In2Ba3O5Cl2 in #139; PBE; ΔHf: -2.21 eV per atom
Sn2LiTe3 in #71, NM calculation; r2SCAN; calculated density: 5.91 g/cm^3; cohesive energy: 2.95 eV per atom; density of states at the Fermi energy: 0.412 per eV per atom
cubic elpasolite YKCs2F6; HSE06; calculated smallest valence-to-conduction band separation at the same k-point: 8.76 eV
ScTl3F6 in #44; r2SCAN; atomic volume: 18.4 Å³ per atom
GaZr2B2 in #187; PBE; compression modulus: 146 GPa
CoWI5 in Cmme; r2SCAN+U+rVV10; ΔHf: -0.23 eV per atom
VThF6 in #225; r2SCAN+U (remark: the magnetic order is undecided); net magnetization: 0.00 μB per atom
Al2LiSbO6 in #148; r2SCAN; compression modulus: 200 GPa
Zn3Pd2Ba in #63; r2SCAN; calculated density: 7.59 g/cm^3; cohesive energy: 2.97 eV per atom; density of states at the Fermi energy: 0.50 per eV per atom
CaMnO3 in Pnma; r2SCAN+U; calculated band gap: 1.56 eV [experiment: optical gap = 1.55 eV (at room temperature, from the onset of optical conductivity)]
(111)-oriented MoNbB surface in #63; r2SCAN; work function φ: 4.49 eV
CoCu2F9 in #164; r2SCAN+U; transport spin polarization for the optimal current direction: 0.0 %; maximum altermagnetic splitting ΔE_max: 0.00 eV; average AM spin splitting: 0.000 eV
RhMnAs in #62; r2SCAN; maximum atomic magnetic moment μ_max: 3.91 μB; μ0M: 0.97 T; absolute DOS spin polarization at EF: 12 %; ferromagnetic stabilization energy relative to the lowest competing magnetic order: 29 meV per magnetic atom [experiment: RhMnAs (P-62m): ordered moment = 3.55 μB (for Mn, roughly, at 6 K, by neutron diffraction)]
Al5Ba4Ge3 in #187; r2SCAN; atomic volume: 29.3 Å³ per atom
LuScNi2 in Fm-3m; r2SCAN; atomic volume: 16.6 Å³ per atom
Al2NaF7 in #74; r2SCAN; net magnetization: 0.00 μB per atom
MoEuN3 in #221; PBE; calculated density: 7.63 g/cm^3; energy relative to competing phases: 115 meV atom⁻¹; cohesive energy: 5.36 eV per atom; density of states at the Fermi energy: 0.63 per eV per atom
Sn6CuPa2 in #225; r2SCAN; modulus of rigidity: 7 GPa; Young modulus: 21 GPa
M'-YTaO4 in P2/c; r2SCANh; calculated smallest valence-to-conduction band separation at the same k-point: 5.90 eV; calculated energy gap including spin-orbit interaction: 5.47 eV; calculated density: 7.58 g/cm^3; energy relative to competing phases: -68 meV atom⁻¹ [experiment: optical gap = 5.1 eV (at an unstated temperature, from absorption and luminescence, on a powder); YTaO4 (C2/c): optical gap = 5.0 eV (single crystal, absorption edge from Tauc plots of polarized transmittance); YTaO4 (M' monoclinic, P2/c): density = 7.55 g/cm³ (lightly doped phosphor)]
NbFeBr6 in #5; r2SCAN+U; atomic volume: 31.1 Å³ per atom
Mg9CuO10 in #12; r2SCAN; maximum atomic magnetic moment μ_max: 0.68 μB; μ0M: 0.00 T; ferromagnetic stabilization energy relative to the lowest competing magnetic order: -2 meV per magnetic atom
Mg3Al2O6 in C2/m; r2SCAN+U; net magnetization: 0.00 μB per atom
InCoHf6 in #99; r2SCAN; maximum atomic magnetic moment μ_max: 1.43 μB; μ0M: 0.06 T; absolute DOS spin polarization at EF: 5 %; ferromagnetic stabilization energy relative to the lowest competing magnetic order: 1 meV per magnetic atom
AuPdHf in #129; r2SCAN; atomic volume: 17.6 Å³ per atom